Within PBE, Hf₅CoBi₃ (space group P6₃/mcm) is found to have a lattice constant a of 8.824 Å and a lattice constant c of 5.805 Å.
Within PBE+U, RbK₂GdS₃ (space group P2₁3) is found to have a lattice constant a of 9.450 Å.
Within PBEsol, normal spinel magnesium orthotitanate (pressure: 10 GPa) is found to have a lattice constant a of 8.226 Å, a density of 3.830 g/cm³, a mean distance to the nearest neighbour of 1.879 Å, a shortest distance from O to its first shell of neighbours of 1.816 Å, a longest distance from O to its first shell of neighbours of 1.816 Å and a change in volume of -5.405 %. Experimentally, Mg2TiO4 (inverse spinel, Fd-3m) at ambient pressure has a density of 3.55 g/cm³. Experimentally, Mg2TiO4 (inverse spinel, Fd-3m) at ambient pressure has a = 8.445 Å.
Within r2SCAN, Nb₂AsP (space group Pc) (-1.5% axial strain in the [100] direction) is found to have a lattice constant a of 4.736 Å, a lattice constant b of 4.808 Å, a lattice constant c of 6.298 Å, a density of 7.290 g/cm³, a mean distance to the nearest neighbour of 2.547 Å and a shortest distance from As to its first shell of neighbours of 2.554 Å.
Within PBE, CoNiO2 (space group R-3m) (-1.2% biaxial strain in the (0001) plane) is found to have a lattice constant a of 2.877 Å, a lattice constant c of 15.35 Å, a density of 6.775 g/cm³, a mean distance to the nearest neighbour of 2.089 Å, a shortest distance from Co to its first shell of neighbours of 2.112 Å and a longest distance from Co to its first shell of neighbours of 2.112 Å.
Within PBEsol, Ge₃Si₅ (space group Cm) (+1.5% axial strain in the [100] direction) is found to have a lattice constant a of 13.12 Å, a lattice constant b of 3.898 Å, a lattice constant c of 6.730 Å, a density of 3.513 g/cm³, a mean distance to the nearest neighbour of 2.382 Å and a shortest distance from Si to its first shell of neighbours of 2.373 Å.
Within PBE, baddeleyite-type hafnium oxide is found to have a lattice constant a of 5.161 Å, a lattice constant b of 5.212 Å, a lattice constant c of 5.352 Å, a density of 9.850 g/cm³, a mean distance to the nearest neighbour of 2.087 Å and a β of the conventional cell of 99.66 °. As measured, HfO2 (P21/c) has a = 5.116, b = 5.172, c = 5.295 Å (on the paper's own axes) and a density of 10.108 g/cm³ (monoclinic, baddeleyite type, 298 K, X-ray density).
B2 MgAg (space group Pm-3m) (at 4 GPa) was studied in PBEsol, where its lattice constant a equals 3.228 Å, its density equals 6.526 g/cm³, its mean distance to the nearest neighbour equals 2.795 Å, its shortest distance from Mg to its first shell of neighbours equals 2.795 Å, its longest distance from Mg to its first shell of neighbours equals 2.795 Å and its change in volume equals -4.717 %. In experiments on MgAg (beta', Pm-3m) at ambient pressure, the density is 6.089 g/cm³ (single crystal, 150 K). In experiments on MgAg (Pm-3m) at ambient pressure, a = 3.23 Å (diffraction).
hexagonal potassium antimonide (pressure: 4 GPa) was studied in r2SCAN, where its lattice constant a equals 5.713 Å, its lattice constant c equals 9.987 Å, its density equals 2.813 g/cm³, its mean distance to the nearest neighbour equals 3.284 Å, its shortest distance from Sb to its first shell of neighbours equals 3.298 Å and its longest distance from Sb to its first shell of neighbours equals 3.681 Å. Experimentally, K3Sb (Na3As type, P63/mmc) at ambient pressure has a = 6.037, c = 10.717 Å and a density of 2.35 g/cm³.
Within r2SCAN, InAl₃N₄ (space group Cm) (-1.5% axial strain in the [010] direction) is found to have a lattice constant a of 11.81 Å, a lattice constant b of 3.154 Å, a lattice constant c of 5.600 Å, a density of 4.536 g/cm³, a mean distance to the nearest neighbour of 1.911 Å and a shortest distance from N to its first shell of neighbours of 1.852 Å.
Within PBE, Sr₂HfPbO₆ (space group P4/mmm) is found to have a lattice constant a of 4.213 Å, a lattice constant c of 8.402 Å, a density of 7.316 g/cm³ and a mean distance to the nearest neighbour of 2.261 Å.
Within PBE, In₃AlP₃Sb (space group Amm2) is found to have a lattice constant a of 3.892 Å, a lattice constant b of 11.12 Å, a lattice constant c of 8.153 Å, a density of 5.518 g/cm³ and a mean distance to the nearest neighbour of 2.656 Å.
Within PBE+D3(BJ), SnZnO₂ (space group P4mm) (pressure: 2 GPa) is found to have a lattice constant a of 3.864 Å, a lattice constant c of 4.179 Å, a density of 5.750 g/cm³, a mean distance to the nearest neighbour of 2.067 Å, a shortest distance from O to its first shell of neighbours of 2.014 Å and a longest distance from O to its first shell of neighbours of 2.227 Å.
Ni₂GeSi (space group Pmc2₁) ((001) biaxial strain, ε = -2.4%) was studied in PBEsol, where its lattice constant a equals 3.345 Å, its lattice constant b equals 5.493 Å, its lattice constant c equals 5.340 Å, its density equals 7.380 g/cm³, its mean distance to the nearest neighbour equals 2.292 Å and its shortest distance from Ni to its first shell of neighbours equals 2.268 Å.
Within PBEsol, RbAgI₂ (space group P-3m1) (pressure: 2 GPa) is found to have a lattice constant a of 4.398 Å, a lattice constant c of 7.878 Å, a density of 5.627 g/cm³, a mean distance to the nearest neighbour of 3.106 Å, a shortest distance from Rb to its first shell of neighbours of 3.475 Å and a longest distance from Rb to its first shell of neighbours of 3.939 Å.
Within PBEsol, HfWN₂ (space group P4/mmm) is found to have a lattice constant a of 3.112 Å, a lattice constant c of 4.409 Å, a density of 15.18 g/cm³ and a mean distance to the nearest neighbour of 2.201 Å.